{"compound": "2H-tungsten disulfide", "space_group": "P6_3/mmc", "method": "optB88-vdW", "remark": "without LO-TO splitting", "highest zone-center phonon frequency [cm-1]": 423, "measured": "highest zone-centre phonon = 438 cm⁻¹ (at 300 K, by infrared reflectance, on a pressed pellet)"}
{"compound": "La2GeBr2", "system": "2D form, under an in-plane biaxial strain of +2.4%", "method": "PBEsol", "electron affinity [eV]": 4.16}
{"compound": "CsCl-type thallium chloride", "method": "PW91", "volume [Å³/atom]": 29.2, "measured": "volume = 29.68 Å³/atom (diffraction)"}
{"compound": "hexagonal Ga2NP", "space_group": "P-6m2", "method": "MACE-MPA-0 (machine-learned potential)", "remark": "doubtful: it includes the strain energy of another functional's geometry", "formation energy [eV/atom]": 0.28}
{"compound": "monoclinic Ga3Al2P5", "space_group": "Cm", "method": "HSE06@PBE", "calculated smallest direct gap [eV]": 2.759}
{"compound": "Cs3Ni2F9", "space_group": "P63/mmc", "method": "PBE+U", "lattice constant a [Å]": 6.365, "lattice constant c [Å]": 15.12}
{"compound": "monoclinic NbMo5N6", "space_group": "C2/m", "system": "-3% uniaxial strain parallel to [001]", "method": "r2SCAN", "longest distance from Mo to its first shell of neighbours [Å]": 2.231, "mean transverse strain [%]": 0.751}
{"compound": "cubic Rb2BiCuCl6", "space_group": "Fm-3m", "method": "PBEsol", "density [g/cm³]": 3.996, "mean distance to the nearest neighbour [Å]": 2.709, "lattice constant a [Å]": 10.29, "mean distance from the Bi site to its 6 nearest neighbours [Å]": 2.703}